{"formula": "triclinic C2H2BClF3N", "sg": "No. 2", "case": "0.5 GPa", "xc": "r²SCAN+D3(BJ)", "volume per atom [Å3/atom]": 11.7, "expt.": "C2H2BClF3N (P-1) at ambient pressure: volume 12.98 Å³/atom (173 K, diffraction)"}